Simulation summary

LiNbO3-type magnesium metasilicate was studied in rigid-ion Morse (force field) (remark: without LO-TO splitting), where its highest zone-center phonon equals 950 cm-1. When MgSiO3 (R-3) is measured, the highest zone-centre phonon is 802 cm⁻¹ (powder, 293 K, Raman spectroscopy).

zinc germanium nitride (R3m) was studied in DFT-PBE (remark: without LO-TO splitting), where its highest zone-center phonon equals 724 cm-1. As measured, ZnGeN2 (Pna21) has a highest zone-centre phonon of 785.9 cm⁻¹ (single crystal, polarized micro-Raman).

Within WC, half-Heusler TaFeSb (F4̄3m) (remark: without LO-TO splitting) is found to have a highest zone-center phonon of 275 cm-1.

2H-gold (+0.5% equibiaxial strain in (112̄0)) was studied in SevenNet-l3i5 (machine-learned potential) (remark: without LO-TO splitting), where its highest zone-center phonon equals 105 cm-1.

Al₂NP (P6̄m2) was studied in PBE+D3(BJ) (remark: without LO-TO splitting), where its highest zone-center phonon equals 716 cm-1.

WMoS2Se2 (P-6m2) (-3% biaxial strain in the (0001) plane) was studied in PET-OMat-S+D3(BJ) (machine-learned potential) (remark: without LO-TO splitting), where its highest zone-center phonon equals 463 cm-1.

MnFePt₂ (I4̄m2) was studied in PET-OMat-S (machine-learned potential) (remark: not the ground state; without LO-TO splitting), where its highest zone-center phonon equals 209 cm-1.

rock salt vanadium monohydride was studied in DFT-PBEsol (remark: without LO-TO splitting), where its highest zone-center phonon equals 1047 cm-1.

Within DFT-r2SCAN, a 2D sheet of H₂MnO₂ (-1% in-plane biaxial strain) (remark: without LO-TO splitting) is found to have a highest zone-center phonon of 3843 cm-1.

Hg₆S₅Se (P3m1) was studied in DFT-PBEsol (remark: without LO-TO splitting), where its highest zone-center phonon equals 280 cm-1.

ordered TlCl₀.₅Br₀.₅ (P4mm) was studied in DFT (LDA) (remark: without LO-TO splitting), where its highest zone-center phonon equals 178 cm-1.

Within DFT-r2SCAN, InSnTe2 (P4/mmm) (+1% biaxial strain in the (001) plane, other dimensions held) (remark: without LO-TO splitting) is found to have a highest zone-center phonon of 96 cm-1.

Within PET-OMAD-S+D3(BJ) (machine-learned potential), InGaN2 (P-4m2) (remark: without LO-TO splitting) is found to have a highest zone-center phonon of 623 cm-1.

Within PET-MAD-S 1.6 (machine-learned potential), zinc-blende ZnS (F-43m) (remark: without LO-TO splitting) is found to have a highest zone-center phonon of 277 cm-1. In the lab, it shows a highest zone-centre phonon of 277 cm⁻¹ (Raman scattering at room temperature).

Within DFT-r2SCAN, LiRh₂As (Fm3̄m) (at a pressure of 6 GPa) (remark: without LO-TO splitting) is found to have a highest zone-center phonon of 452 cm-1.

BaLa₂FeO₆ (R3̄) was studied in PET-OMat-S (machine-learned potential) (remark: without LO-TO splitting), where its highest zone-center phonon equals 494 cm-1.